{"compound": "fcc Cu", "observed": "a = 3.61 Å (cubic), density = 8960 kg/m³ (at STP)", "method": "GGA-PBE", "unit cell dimension a [Å]": 3.635, "theoretical density [g/cc]": 8.791, "average nearest-neighbor distance ⟨dNN⟩ [Å]": 2.570}
{"compound": "Yb", "space_group": "Im-3m", "observed": "Yb (α): density = 6.959 g/cm³ (298 K)", "method": "GGA-PBE", "remark": "doubtful", "unit cell dimension a [Å]": 4.064, "theoretical density [g/cc]": 8.560, "average nearest-neighbor distance ⟨dNN⟩ [Å]": 3.520, "shortest interatomic distance involving Yb [Å]": 3.520}
{"compound": "Ni1 Pt1 Si1", "space_group": "F4̄3m, No. 216", "system": "under an applied pressure of 5 GPa", "method": "GGA-PBE", "unit cell dimension a [Å]": 5.566, "theoretical density [g/cc]": 10.86, "average nearest-neighbor distance ⟨dNN⟩ [Å]": 2.410, "minimum first-shell distance around Si [Å]": 2.410, "longest Si bond length in the first coordination shell [Å]": 2.410, "volume strain εV [%]": -2.683}
{"compound": "WReS2Se2", "space_group": "P-6m2", "system": "at 6 GPa", "method": "PBE+D3(BJ)", "unit cell dimension a [Å]": 3.182, "unit-cell parameter c [Å]": 11.67, "theoretical density [g/cc]": 9.609, "average nearest-neighbor distance ⟨dNN⟩ [Å]": 2.444}
{"compound": "Se4 Sn1 Ta1", "space_group": "P2/m, No. 10", "method": "PBE+D3(BJ)", "unit cell dimension a [Å]": 5.908, "cell length b [Å]": 3.630, "unit-cell parameter c [Å]": 6.774, "theoretical density [g/cc]": 7.038, "average nearest-neighbor distance ⟨dNN⟩ [Å]": 2.619, "lattice parameter β (conventional cell) [deg]": 91.28}
{"compound": "Hf2 N7 Ti3 Zr2", "space_group": "R3m, No. 160", "system": "ε_biax = +1.5% in the (0001) plane", "method": "DFT-LDA", "unit cell dimension a [Å]": 3.142, "unit-cell parameter c [Å]": 52.11, "theoretical density [g/cc]": 8.735, "average nearest-neighbor distance ⟨dNN⟩ [Å]": 2.183, "minimum first-shell distance around Zr [Å]": 2.241, "longest Zr bond length in the first coordination shell [Å]": 2.254}
{"compound": "Na2CdSn", "space_group": "P63/mmc", "observed": "a = 4.99, c = 10.111 Å (diffraction)", "method": "GGA-PBEsol", "unit cell dimension a [Å]": 4.947, "unit-cell parameter c [Å]": 10.03, "theoretical density [g/cc]": 4.327, "average nearest-neighbor distance ⟨dNN⟩ [Å]": 3.075}
{"compound": "Ga2 Ho1 Ni3", "space_group": "P6̄2m, No. 189", "method": "GGA-PBE", "unit cell dimension a [Å]": 8.752, "unit-cell parameter c [Å]": 4.069}
{"compound": "C4 Ca1 Zr1", "space_group": "P1̄, No. 2", "method": "GGA-PBEsol", "unit cell dimension a [Å]": 3.514, "cell length b [Å]": 3.908, "unit-cell parameter c [Å]": 6.429, "theoretical density [g/cc]": 3.921, "average nearest-neighbor distance ⟨dNN⟩ [Å]": 1.659}
{"compound": "CoIr2NiSi4", "space_group": "Pm", "method": "GGA-PBE", "unit cell dimension a [Å]": 5.305, "cell length b [Å]": 3.324, "unit-cell parameter c [Å]": 6.086, "theoretical density [g/cc]": 9.506, "average nearest-neighbor distance ⟨dNN⟩ [Å]": 2.353, "lattice parameter β (conventional cell) [deg]": 90.05}
{"compound": "HgS", "space_group": "P3121", "observed": "a = 4.149, c = 9.495 Å (α, cinnabar), density = 8.1 g/cm³ (cinnabar)", "method": "GGA-PBE", "unit cell dimension a [Å]": 3.965, "unit-cell parameter c [Å]": 9.767, "theoretical density [g/cc]": 8.718, "average nearest-neighbor distance ⟨dNN⟩ [Å]": 2.680}
{"compound": "wurtzite AlSb", "space_group": "P6₃mc, No. 186", "observed": "AlSb (F-43m): density = 4.26 g/cm³ (300 K)", "method": "DFT-LDA", "unit cell dimension a [Å]": 4.321, "unit-cell parameter c [Å]": 7.116, "theoretical density [g/cc]": 4.293, "average nearest-neighbor distance ⟨dNN⟩ [Å]": 2.651, "minimum first-shell distance around Sb [Å]": 2.651, "longest Sb bond length in the first coordination shell [Å]": 2.661}